Sc2NiAlO6 [R3]
functional: PBEsol
volume: 9.9 Å³ per atom

BaScPd2Sb2 [P-3m1, no. 164]
functional: MACE-MPA-0 (machine-learned potential)
volume: 25.1 Å³ per atom

Ca2Au5Al2 [P4/mmm], -1% biaxial strain in the (100) plane
functional: SevenNet-l3i5 (machine-learned potential)
volume: 21.1 Å³ per atom

Pd2AuTe6 [P-31m, no. 162]
functional: r²SCAN
volume: 25.4 Å³ per atom

zircon-type LuVO4 [I41/amd]
functional: r²SCAN
volume: 12.8 Å³ per atom
expt.: volume = 12.80 Å³/atom (298 K, diffraction)

ZrNbSe3Te [Pm, no. 6], +3% (001) biaxial strain
functional: r2SCAN+rVV10
volume: 25.9 Å³ per atom

Ti3Ru2Cu [P4/mmm, no. 123]
functional: PET-OMAD-S (machine-learned potential)
volume: 14.1 Å³ per atom

ScTi2VO6 [R3], R3 order with 88% unlike pairs
functional: r²SCAN
volume: 10.8 Å³ per atom

NaSbO3 [Cmcm, no. 63]
functional: r²SCAN
volume: 11.4 Å³ per atom
expt.: NaSbO3 (R-3): volume = 12.92 Å³/atom (diffraction)

rutile GeO2, +0.5% uniaxial strain parallel to [100]
functional: rigid-ion Morse (force field)
volume: 9.4 Å³ per atom
expt.: unstrained GeO2 (P42/mnm): volume = 9.26 Å³/atom (diffraction)

ScIr2Hf [Fm-3m, no. 225]
functional: HSE06
volume: 17.0 Å³ per atom

Co3PtNi4 [P4/mmm, no. 123]
functional: EAM (force field)
volume: 11.4 Å³ per atom

GeSe2 [I-42d, no. 122], +1.6% (001) biaxial strain
functional: PBEsol
volume: 27.0 Å³ per atom

SrLa2Cu3Ag3 [P-62m, no. 189], +0.8% uniaxial strain parallel to [11-20]
functional: PBEsol
volume: 22.4 Å³ per atom

MgCd3Zn2S6 [P3m1, no. 156]
functional: PET-OMAD-S+D3(BJ) (machine-learned potential)
volume: 21.8 Å³ per atom

TlSb2 [P6/mmm, no. 191]
functional: LDA
volume: 27.5 Å³ per atom

Fe2ZrSn2 [I4/mmm, no. 139]
functional: PBEsol
volume: 18.1 Å³ per atom

NbGeC2 [P3m1, no. 156], -1% (0001) biaxial strain
functional: PBEsol
volume: 12.8 Å³ per atom

87R-SiC, +2.4% (11-20) biaxial strain
functional: Tersoff (force field)
volume: 10.5 Å³ per atom
expt.: unstrained SiC (R3m): volume = 10.34 Å³/atom (diffraction)

Mo2SSe3 [P3m1, no. 156], -1.5% (0001) biaxial strain
functional: r2SCAN+D3(BJ)
volume: 19.3 Å³ per atom

TiWMoCo [Imm2]
functional: PET-OMat-S (machine-learned potential)
volume: 14.8 Å³ per atom

PdAuSn6 [R-3, no. 148]
functional: PBEsol
volume: 24.3 Å³ per atom

In2CN2O2 [P63/mmc]
functional: GAM
volume: 13.2 Å³ per atom

Co4SiGe [Pmc21, no. 26]
functional: MACE-MPA-0 (machine-learned potential)
volume: 11.1 Å³ per atom